DFT results

According to DFT-LDA, GeSb2S4 (space group R3m) has a computed Eg^dir of 0.227 eV.
According to HSE06 hybrid DFT, stannite Cu2CdSiTe4 (space group I-42m) (-4.5% biaxial strain in the (100) plane, other dimensions held) has a computed Eg^dir of 1.471 eV.
According to rev-vdW-DF2, Sc2Bi2Sb2S9 (space group Cm) has a computed Eg^dir of 1.116 eV.
According to HSE06 hybrid DFT, Cd3Zn5S4Se4 (space group P3m1) (at 4 GPa) has a computed Eg^dir of 1.872 eV and a directionally averaged hole effective mass (harmonic mean) of 0.443 m₀.
At the HSE06 hybrid DFT level, Al3B4P5As2 (space group Imm2) (+0.75% biaxial strain in the (010) plane) shows a computed Eg^dir of 0.723 eV.
At the optPBE-vdW level, MgSn3PbSe5 (space group Cm) (+0.5% uniaxial strain along [001]) shows a computed Eg^dir of 0.593 eV.
At the r2SCAN meta-GGA level, ordered Ga0.625Al0.375As (space group R3m) (-1% uniaxial strain along [11-20]) shows a computed Eg^dir of 1.206 eV.
At the HSE06 hybrid DFT level, KIBr (space group Cm) shows a computed Eg^dir of 1.903 eV.
At the HSE06 hybrid DFT level, Cd3Al2O6 (space group R3m) (on the lattice of Mg3Al2O6) shows a computed Eg^dir of 1.923 eV.
At the HSE06 hybrid DFT level, InS (indium monosulfide) (space group Pnnm) (+1.5% uniaxial strain along [001], other dimensions held) (remark: doubtful: a control may not isolate what it is meant to, or may not be quite as described) shows a computed Eg^dir of 2.643 eV, a directionally averaged hole effective mass (harmonic mean) of 0.710 m₀, a strain energy Es of 1.521 meV per atom and an applied uniaxial stress (σ > 0 for tension) of 1.187 GPa. Experimentally, unstrained InS (orthorhombic, Pnnm) has a smallest direct gap of 2.58 eV (single crystal, 10 K, optical absorption).
At the r2SCAN+rVV10 level, InGaAl3Sb5 (space group Cm) shows a computed Eg^dir of 1.046 eV.
At the revM11 level, CsRbAgBi (space group P2_1/m) shows a computed Eg^dir of 4.864 eV.
According to DSH, KSeO4 (space group P-1) (+2.25% uniaxial strain along [100], other dimensions held) has a computed Eg^dir of 9.160 eV.
According to HSE06 hybrid DFT, Li2CdSiS2Se2 (space group Cc) (+0.75% biaxial strain in the (001) plane) has a computed Eg^dir of 2.993 eV.
According to GW (G0W0 from r2SCAN), MgZnCo4S8 (space group F-43m) (-1% biaxial strain in the (111) plane) has a computed Eg^dir of 1.511 eV.
According to evGW@r2SCAN, ilmenite cadmium metastannate has a computed Eg^dir of 3.145 eV. Measurements on it find a band gap of 3.07 eV (ilmenite).
According to r2SCAN0, Ba2CaUO6 (space group Fm-3m) has a computed Eg^dir of 5.207 eV.
According to HSE06 hybrid DFT, GaNbO4 (space group C2/m) has a computed Eg^dir of 5.547 eV.
According to GLLB-SC, Sr3Sb2O8 (space group R-3m) has a computed Eg^dir of 5.578 eV.
At the r2SCAN+D3(BJ) level, C9H7P3 (space group P-1) shows a computed Eg^dir of 1.245 eV.
At the evGW0@r2SCAN level, N (space group R-3c) (+3.6% shear strain between [1-100] and [11-20]) shows a computed Eg^dir of 14.27 eV. Experiment gives N2 (Pa-3) an optical gap of 8.5 eV (film, 6 K, VUV absorption).
At the r2SCAN meta-GGA level, Tl2Cu2HfSe4 (space group C2/m) shows a computed Eg^dir of 0.420 eV.
At the DFT-LDA level, Hf2SnS4Se2 (space group P3m1) (+1.5% biaxial strain in the (0001) plane, other dimensions held) shows a computed Eg^dir of 1.180 eV.
According to revTPSS, LaAlO3 (lanthanum aluminate) (space group P3m1) has a computed Eg^dir of 2.716 eV. As measured, LaAlO3 (perovskite, R-3c) has a band gap of 5.6 eV.